{"formula": "Ba3Bi2InO9", "sg": "No. 164", "xc": "r2SCAN", "bulk modulus K [GPa]": 129}
{"formula": "Y3Fe2Co6Ni", "sg": "No. 166", "xc": "r2SCAN", "bulk modulus K [GPa]": 122}
{"formula": "NaPd3O4", "sg": "No. 223", "xc": "r2SCAN", "bulk modulus K [GPa]": 187}
{"formula": "La3Y4Ag", "sg": "No. 123", "xc": "r2SCAN", "bulk modulus K [GPa]": 38}
{"formula": "La2NiGe3", "sg": "No. 191", "xc": "r2SCAN", "bulk modulus K [GPa]": 87}
{"formula": "CaMnSn", "sg": "No. 129", "xc": "r2SCAN", "bulk modulus K [GPa]": 48}
{"formula": "RhPt6Al", "sg": "No. 123", "xc": "r2SCAN", "bulk modulus K [GPa]": 250}
{"formula": "YPdZn", "sg": "No. 62", "xc": "r2SCAN", "bulk modulus K [GPa]": 97}
{"formula": "Zn3WN4", "sg": "No. 121", "xc": "r2SCAN", "bulk modulus K [GPa]": 163}
{"formula": "BaAu2SiS4", "sg": "No. 23", "xc": "r2SCAN+rVV10", "bulk modulus K [GPa]": 39}
{"formula": "AuBO3", "sg": "No. 14", "xc": "r2SCAN+rVV10", "bulk modulus K [GPa]": 81}
{"formula": "BaSrBiSbO6", "sg": "No. 2", "xc": "r2SCAN", "bulk modulus K [GPa]": 133}
{"formula": "MgTiB4", "sg": "Immm", "xc": "r2SCAN", "bulk modulus K [GPa]": 203}
{"formula": "BaFe2Se3", "sg": "No. 6", "xc": "r2SCAN+rVV10", "bulk modulus K [GPa]": 38, "experiment": "BaFe2Se3 (Pnma): bulk modulus = 33 GPa (powder, synchrotron X-ray diffraction in a diamond anvil cell with helium)"}
{"formula": "Co2TiIn", "sg": "No. 225", "xc": "r2SCAN", "bulk modulus K [GPa]": 149}
{"formula": "HfIrGa", "sg": "P-62m", "xc": "r2SCAN", "bulk modulus K [GPa]": 188}